First-principles data

the study of a defect (r2SCAN, against HSE06's band edges) gives Ag in an interstitial position ($\mathrm{Ag_{i}}$) in CdSiN$_2$ (space group Pna2$_1$, no. 33) an E$_{form}$ (mid-gap Fermi level, growth conditions favoring the defect) of 5.30 eV and a formation energy of interstitial Ag at mid-gap, referenced to elemental Ag of 5.11 eV. r2SCAN+rVV10 gives Cs$_2$Ru$_8$Ir$_4$Al$_7$Ge$_3$Si$_2$ (space group I4/mmm, no. 139) a volumetric mass density of 9.11 g/cm³, an E$_{compound}$ − E$_{competing}$ phases of 89 meV atom⁻¹, a cohesive energy of 5.75 eV atom⁻¹ and a total DOS at the Fermi energy of 0.51 per eV per atom. r2SCAN+rVV10 gives Pd$_2$AuSe$_6$ (space group R$\bar{3}$, no. 148) a V/N of 20.1 Å³/atom. PBEsol gives a (10$\bar{1}$2)-oriented Zr$_4$SnB$_2$N$_2$ surface (space group P$\bar{6}$m2, no. 187) a surface energy of 2.04 J/m². r2SCAN gives LuCo$_2$Si$_2$ (space group I4/mmm, no. 139) an incompressibility of 167 GPa. r2SCAN+rVV10 gives K$_3$SbO$_4$ (space group P2/c, no. 13) a net spin moment of 0.00 μB per atom. r2SCAN gives Ni$_4$Mn$_4$Ti$_7$TaO$_{24}$ (space group R3, no. 146) (remark: the magnetic order is undecided) a largest site-resolved magnetic moment of 4.04 μB, a saturation magnetisation μ_0M_s of 0.08 T, an unsigned degree of spin polarisation at E$_F$ of 100 % and an energy of the lowest non-ferromagnetic order relative to the ferromagnetic state of -3 meV per magnetic atom. r2SCAN+rVV10 gives Bi$_7$InS$_{12}$ (space group Pm, no. 6) an enthalpy of formation of -0.47 eV atom⁻¹. r2SCAN predicts that Ti3P-type Ta$_3$Ge has a mean E$_{vac}$ for a set of vacancies of 2.45 eV. r2SCAN predicts that a (105)-oriented Ti$_2$RuCu$_2$ surface (space group I4/mmm, no. 139) has a work function Φ of 4.35 eV. r2SCAN gives a (210)-oriented CaLu$_2$O$_4$ surface (space group P4$_1$22, no. 91) a surface energy of 1.19 J/m². r2SCAN predicts that Sc$_2$Te$_2$Se (space group Fddd, no. 70) has an incompressibility of 43 GPa. r2SCAN predicts that Co$_3$Zn$_4$ (space group P$\bar{3}$m1, no. 164) has an incompressibility of 131 GPa. HSE06 gives BaAg$_2$SiS$_4$ (space group I$\bar{4}$2m, no. 121) a theoretical band-gap energy of 2.05 eV. Experimentally, it has a band gap of 2.2 eV (powder, diffuse reflectance). r2SCAN+rVV10 gives a (001)-oriented Cs$_{12}$(HF)(SH)$_6$(SeH)$_4$Te surface (space group Pm, no. 6) a surface energy of 0.32 J/m². r2SCAN predicts that a (116)-oriented FeRh$_2$Zn surface (space group I4/mmm, no. 139) has a surface energy of 2.25 J/m². r2SCAN+rVV10 gives delta-TaN a volumetric mass density of 15.34 g/cm³, a cohesive energy of 7.62 eV atom⁻¹ and a total DOS at the Fermi energy of 0.361 per eV per atom. In experiments on it, the density is 15.6 g/cm³ (δ, fcc). In experiments on TaN (hexagonal, P-62m), the cohesive energy is 7.8 eV per atom (atomization enthalpy at 298 K, thermochemical cycle). r2SCAN predicts that Li$_2$MgHf$_2$N$_4$ (space group R$\bar{3}$m, no. 166) has a V/N of 10.5 Å³/atom. r2SCAN predicts that SiN (space group Pnnm, no. 58) has a volumetric mass density of 2.80 g/cm³, an E$_{compound}$ − E$_{competing}$ phases of 142 meV atom⁻¹ and a cohesive energy of 5.71 eV atom⁻¹. When SiN (phase not stated) is measured, the density is 3.17 g/cm³ (silicocyanogen, (Si2N2)x). r2SCAN predicts that CaAl$_2$C$_2$ (space group P$\bar{3}$m1, no. 164) has a net spin moment of 0.00 μB per atom. r2SCAN+rVV10 predicts that GaSe (space group P$\bar{6}$2c, no. 190) has an enthalpy of formation of -0.67 eV atom⁻¹. Measurements on GaSe (phase not stated) find a formation enthalpy of -0.824 eV/atom (298 K). r2SCAN gives AgPd7O12 (space group P2/m) a volumetric mass density of 7.49 g/cm³, an E$_{compound}$ − E$_{competing}$ phases of 59 meV atom⁻¹, a cohesive energy of 3.72 eV atom⁻¹ and a total DOS at the Fermi energy of 0.20 per eV per atom. r2SCAN gives Mg3Hf3Ni15Si7 (space group R3m) a V/N of 12.8 Å³/atom. r2SCAN+rVV10 predicts that a (010)-oriented Na$_2$InGaGe$_4$N$_8$ surface (space group Pc, no. 7) (against: water) has a semilocal ionization energy of 5.18 eV and an EA (semi-local DFT) of 3.21 eV. r2SCAN+rVV10 predicts that the (001) surface of Ge7Se12F4 (space group P-4) has a semilocal ionization energy of 7.45 eV and an EA (semi-local DFT) of 5.51 eV. r2SCAN predicts that Ba$_2$PbMoO$_6$ (space group Cmc2$_1$, no. 36) has a V/N of 21.2 Å³/atom. r2SCAN predicts that the (101) surface of Mn3NiGe3 (space group Pnma) has a work function Φ of 4.44 eV. r2SCAN predicts that Cs$_2$Cd$_2$O$_3$ (space group P2$_1$/m, no. 11) has a theoretical band-gap energy of 1.43 eV. r2SCAN+U gives MgNi$_3$O$_4$ (space group P6$_3$mc, no. 186) a net spin moment of 0.00 μB per atom. r2SCAN gives a (11$\bar{2}$0)-oriented Ga$_{15}$Al$_{16}$Ge$_2$As$_{31}$ surface (space group R3m, no. 160) a surface energy of 0.97 J/m². r2SCAN gives FePSe (space group P21/c) a net spin moment of 0.00 μB per atom. r2SCAN gives Nb5Tc4Ir (space group P4/mmm) a V/N of 16.1 Å³/atom.